SiO2 [P1] by DFT (LDA) (remark: doubtful: it includes the strain energy of another functional's geometry) -> heat of formation -2.99 eV/atom [measured: SiO2 (α-quartz, P3121): formation enthalpy -217 kcal/mol (298 K)]
Ac₂ZnSn [Fm3̄m, cubic] by DFT-PBEsol -> heat of formation -0.44 eV/atom
B2NP [P-6m2] by rev-vdW-DF2 -> heat of formation 0.11 eV/atom
Mo₅Ge₃ [P6₃/mcm, hexagonal] by DFT-PBEsol -> heat of formation -0.09 eV/atom
H2Zn2SiO5 [Imm2] by MACE-MPA-0 (machine-learned potential) -> heat of formation -1.89 eV/atom [measured: formation enthalpy -3865 kJ/mol for Zn4Si2H4O10 (298.15 K, melt solution calorimetry)]
Pb₆C₅Ge [Pmm2, orthorhombic] by optB86b-vdW (remark: doubtful: it includes the strain energy of another functional's geometry) -> heat of formation 1.33 eV/atom
SnHfO₂S [P4/mmm, tetragonal] by DFT-r2SCAN -> heat of formation -2.11 eV/atom
NbWSe₂Te₂ [P3m1, trigonal] by vdW-DF-cx (remark: doubtful: it includes the strain energy of another functional's geometry) -> heat of formation -0.42 eV/atom
Pb₃GeO₄ [Cm, monoclinic] by rev-vdW-DF2 -> heat of formation -1.21 eV/atom
Ba₂TiZrO₆ [P4/mmm, tetragonal] by DFT-PBEsol -> heat of formation -3.33 eV/atom
RuNiPt₂ [P4/mmm, tetragonal] by PET-OMat-S (machine-learned potential) -> heat of formation 0.12 eV/atom
Hf₂TiWN₄ [P2/m, monoclinic] by MACE-MPA-0 (machine-learned potential) -> heat of formation -1.36 eV/atom
Y₂Sc₃N₅ [C2/m, monoclinic] by WC (remark: doubtful: it includes the strain energy of another functional's geometry) -> heat of formation -1.95 eV/atom
In₂AsSb [R3m, rhombohedral] by SevenNet-l3i5 (machine-learned potential) -> heat of formation -0.16 eV/atom
ZrWMo2N4 [P2/m] by RPBE (remark: doubtful: it includes the strain energy of another functional's geometry) -> heat of formation -0.44 eV/atom
cadmium thiogallate (CdGa₂S₄) by PBE+D3(BJ) (remark: doubtful: it includes the strain energy of another functional's geometry) -> heat of formation -0.76 eV/atom